Calculated properties

An isolated sheet of NbBiSn2O6 (space group R3) (number of layers: 1) was studied in MS2, where its ionization energy equals 5.7 eV.

Within DFT-LDA, the (100) surface of Ge4Si (space group C2/m) (H-terminated 11.5 Å slab) is found to have a calculated band gap of 0.9 eV. Measurements on bulk Ge0.8Si0.2 (alloy, Fd-3m) find a band gap of 0.86 eV (single crystal).

A substitutional Pb impurity at the Ag site (PbAg) in InAgS2 (space group Fdd2) ((110)-oriented, in-plane biaxial strain of -1%, 1 of 8 sites doped) was studied in PET-MAD-S 1.6 (machine-learned potential), where its substitution energy equals 0.4 eV.

A (001)-oriented film of MoW2 (around 14 angstroms thick, outermost tungsten swapped out for niobium) was studied in DFT (PBE), where its density of states within about 0.2 eV of the Fermi level equals 0.912 states/eV per atom.

Within DFT-LDA, an isolated sheet of AlN (space group P-6m2) (number of layers: 1) is found to have an ionization energy of 5.6 eV. In the lab, AlN (P63mc) shows an ionisation energy of 9.5 eV (air-exposed epitaxial film, unchanged after sputter and anneal, synchrotron ARUPS).

Within PET-MAD-S 1.6 (machine-learned potential), SnSi7 (space group Cmm2) is found to have a formation energy of 0.2 eV per atom.

Within revPBE+D3(BJ), the (110) surface of cubic LuH2 (film thickness 7.1 Å) is found to have a calculated band gap of 0.0 eV. Experiment gives bulk LuH2 (Fm-3m) a band gap of 0 eV (a metal, no gap).

The (010) surface of ZnHg2Te3 (space group Imm2) (film thickness 20.0 Å) was studied in HSE06 hybrid DFT, where its electron affinity equals 4.3 eV.

CsCl-type AlSc was studied in PW91, where its density of states within about 0.4 eV of the Fermi level equals 0.519 states/eV per atom.

The (100) surface of BiIn (space group P4/nmm) (film thickness 7.3 Å) was studied in DFT (PBEsol) (remark: doubtful), where its density of states within about 0.2 eV of the Fermi level equals 0.514 states/eV per atom.

Within MACE-MPA-0+D3(BJ) (machine-learned potential), an isolated sheet of Al2SeS (space group P3m1) (number of layers: 1) is found to have a formation energy of -0.7 eV per atom.

Within r2SCAN meta-GGA, MoTaSe4 (space group P-3m1) (remark: doubtful: it includes the strain energy of another functional's geometry) is found to have a formation energy of -0.8 eV per atom.